According to DFT-PBE, the (11-20) surface plane of Mg4S2SeTe (P3m1, trigonal) (8.4-Å-thick slab) has an electron affinity of 3.4 eV.
According to r2SCAN+rVV10, a sheet of HfSSe (P3m1) (1 layer) (remark: doubtful) has an electron affinity of 5.0 eV.
According to HSE06@PBE, the (11-20) surface plane of Cd2SeTe (P3m1, trigonal) (6.7-Å-thick slab) has an electron affinity of 3.7 eV.
In the lab, AlN (phase not stated) shows an electron affinity of 1.9 eV (clean surface, approximate). According to r2SCAN+rVV10, the (110) surface plane of 3C-AlN (7.7-Å-thick slab) has an electron affinity of 2.9 eV.
At the SCAN level, a 2D sheet of GeSSe (P3m1, trigonal) (thickness 1 layer) (remark: doubtful) shows an electron affinity of 5.6 eV.
According to DFT-PBE, the (001) surface plane of In2PAs (P213, cubic) (3.7-Å-thick slab) has an electron affinity of 3.6 eV.
Experiment gives BaSe (cubic, Fm-3m) an electron affinity of 0.95 eV (298 K). At the DFT-PBE level, the (001) surface plane of NaCl-type BaSe (13.3-Å-thick slab) shows an electron affinity of 2.3 eV.
According to DFT-PBE, the (11-20) surface plane of In2PSb (R3m, rhombohedral) (4.4-Å-thick slab) has an electron affinity of 3.6 eV.
In experiments on the (100) surface of Ga2O3 (C2/m), the electron affinity is 4 eV (single crystal, (100) face, photoemission spectroscopy). At the HSE06@PBE level, the (100) surface plane of monoclinic Ga2O3 (17.9-Å-thick slab) shows an electron affinity of 4.4 eV.
According to HSE06@PBE, the (11-20) surface plane of CuPt-ordered AlGaAs2 (R3m, rhombohedral) (8.0-Å-thick slab) has an electron affinity of 3.9 eV.
At the r2SCAN+D3(BJ) level, the (110) surface plane of SnSiO4 (C2221, orthorhombic) (5.1-Å-thick slab) shows an electron affinity of 5.2 eV.
At the DFT-PBE level, the (001) surface of Fe2TeO6 (P42/mnm) (17.9 Å film) (remark: not the ground state) shows an electron affinity of 5.4 eV.
According to HSE06@PBE, the (100) surface plane of Al5P4As (I-4, tetragonal) (13.1-Å-thick slab) has an electron affinity of 4.5 eV.
Measurements on the (110) surface of GaAs (F-43m) find an electron affinity of 4.07 eV (single crystal, (110) face, photoelectric threshold minus gap). According to MS2, the (110) surface plane of GaAs (10.2-Å-thick slab) has an electron affinity of 4.2 eV.
According to DFT-PBEsol, neutral antisite Se on the S sublattice (site 2 of 4) in a sheet of Hf3S4Se2 (27 atoms per supercell) (remark: doubtful) has an electron affinity of 5.0 eV.
At the rev-vdW-DF2 level, the (11-20) surface plane of Pb3S2Se (P-3m1, trigonal) (4.2-Å-thick slab) shows an electron affinity of 3.2 eV.